compound	symmetry	case	functional	remark	top zone-centre optical mode [1/cm]	expt.
AgAuCuSbS₄	P222	-	PET-MAD-S 1.6 (machine-learned potential)	without LO-TO splitting	368	-
Ba₄PBiO	I4mm	+1.5% shear strain between [100] and [001]	SevenNet-l3i5+D3(BJ) (machine-learned potential)	without LO-TO splitting	259	-
Sr₂SCl₂	P-3m1	-	optB88-vdW	doubtful: it relaxed to a cell whose proportions differ from the given one's by over 8%; without LO-TO splitting	220	-
V₅Pd	Cmmm	-	SevenNet-l3i5 (machine-learned potential)	without LO-TO splitting	268	-
Cs₂Au₆Se₃S	Cm	-	r²SCAN	without LO-TO splitting	326	-
Ga₄AlAs₃Sb₂	R3m	+1.2% biaxial strain in the (10-10) plane	PBEsol	without LO-TO splitting	348	-
SrCu₂	I4₁/amd	-	HSE06	without LO-TO splitting	174	-
ZrTiNbAu	P4mm	-	PBEsol	without LO-TO splitting	249	-
Au₄SnIn	Cmmm	-	PET-OMat-S (machine-learned potential)	without LO-TO splitting	135	-
Ga5P2AsSb2	R3m	-	r²SCAN	without LO-TO splitting	360	-
InGa₃PAs₃	Pmm2	-	PBEsol	without LO-TO splitting	339	-
HfPbS₃Te	P3m1	on the lattice of HfSnS3Te	r2SCAN+rVV10	without LO-TO splitting	318	-
2H-TaS₂	-	+3% uniaxial strain along [11-20], other dimensions held	HSE06+D3(BJ)	without LO-TO splitting	418	unstrained TaS2 (2H, P63/mmc): highest zone-centre phonon = 400 cm⁻¹ (Raman spectroscopy)
hexagonal Co₃N	-	+0.75% uniaxial strain along [0001]	MACE-MPA-0 (machine-learned potential)	without LO-TO splitting	432	-
BaS₂	Immm	-	HSE06	without LO-TO splitting	503	BaS2 (C2/c): highest zone-centre phonon = 474 cm⁻¹ (nanostructure, Raman)
PbGe₂Si₂	Imm2	on the lattice of SnGe2Si2	PBEsol	without LO-TO splitting	452	-
Na₂YBiO₄	P2/m	at 7.5 GPa	r²SCAN	without LO-TO splitting	510	-
GeSn₂Te₃	P-3m1	-	PBEsol	without LO-TO splitting	147	-
WO₃	P-42₁m	-2.25% biaxial strain in the (100) plane, other dimensions held	HSE06	without LO-TO splitting	1094	-
La₃FeBi	R3m	+2% biaxial strain in the (0001) plane	MACE-MPA-0 (machine-learned potential)	without LO-TO splitting	97	-
BaCaIn₂N₂	Imma	on the lattice of BaSrIn2N2	PET-OMAD-S (machine-learned potential)	without LO-TO splitting	573	-
Ca2CoO3	Immm	-	rigid-ion Morse (force field)	doubtful: it relaxed to a cell whose proportions differ from the given one's by over 8%; without LO-TO splitting	685	-
GdScO₃	Pnma	-1% uniaxial strain along [001]	MACE-MPA-0 (machine-learned potential)	without LO-TO splitting	632	unstrained GdScO3 (Pnma): highest zone-centre phonon = 669 cm⁻¹ (single crystal, polarized Raman scattering at room temperature)
Sr₂IrCd	Cm	+2.25% biaxial strain in the (001) plane, other dimensions held	HSE06	without LO-TO splitting	153	-